Calculated properties

formula	space group	case	functional	computed band gap [eV]	experiment
alpha-Zr	P63/mmc	(10-10) surface, 8.3 Å film	RPBE	0.00	bulk Zr (P63/mmc): band gap = 0 eV (a metal, no gap)
SiS2	P21/c	sheet, 2 layers	SCAN	3.57	-
C$_3$Si	No. 160	(11$\bar{2}$0) surface plane, 5.7 Å film	PBE0@PBE	1.91	-
wurtzite SiGe	No. 186	-	HSE06@PBE	0.96	Si0.5Ge0.5 (alloy, amorphous): optical gap = 1.45 eV (film, hydrogenated a-Si,Ge:H, about 50 at.% Ge, glow discharge, Tauc plot)
LuTiB$_4$	No. 71	-	rev-vdW-DF2	0.00	-
NaBiO2	C2/c	-	revPBE	1.21	-
chalcopyrite AgAlSe2	I-42d	(110) surface, 8.4 Å film	HSE06@PBE	2.73	bulk AgAlSe2 (I-42d): band gap = 2.55 eV
In$_3$AlSe$_4$	No. 156	-	PBE+D3(BJ)	0.72	-
zinc-blende ZnS	F-43m	(110) surface, 7.6 Å film	PBE+D3(BJ)	2.58	bulk ZnS (zincblende, F-43m): band gap = 3.7 eV (300 K)
titanium orthosilicate (TiSiO$_4$)	No. 65	(100) surface plane, 12.6 Å film	DFT (PBE)	1.39	-
W$_3$S$_4$Se$_2$	No. 8	freestanding sheet, 4 layers	HSE06+D3(BJ)	0.85	-
HgCd2S2Se	P3m1	(11-20) surface, 8.5 Å film	DFT (r2SCAN)	1.50	-
γ-germanium(IV) nitride	-	-	HSE06@PBE	3.09	-
titania-B	-	(001) surface plane, 12.5 Å film	DFT (LDA)	2.38	TiO2 (TiO2 (B), C2/m): band gap = 3.0 eV (n-type)
calcium dichloride (CaCl$_2$)	No. 166	freestanding sheet, 3 layers	HSE06@PBE	7.11	bulk CaCl2 (Pnnm): band gap = 10.5 eV (single crystal, XPS and quantum yield)
wurtzite silver(I) bromide	No. 186	(11$\bar{2}$0) surface plane, 17.4 Å film	PBE0+D3(BJ)	3.34	bulk AgBr (Fm-3m): band gap = 2.71 eV (indirect)